How well do first-principles methods describe Kurrol's salt (NaPO3) (P21/c)?

Density. Calculations give 2.62 g/cm³ with r2SCAN meta-GGA and 2.68 g/cm³ with r2SCAN+rVV10. Measurements give 2.54 g/cm³ (Kurrol's salt, monoclinic, single crystal, pycnometry or flotation) and 2.5 g/cm³ (Kurrol's salt, monoclinic, single crystal, pycnometry or flotation).

Volume. Calculations give 12.64 Å³/atom with r2SCAN+rVV10 and 12.92 Å³/atom with r2SCAN meta-GGA. In the lab it is 13.12 Å³/atom (diffraction) and 13.00 Å³/atom (diffraction).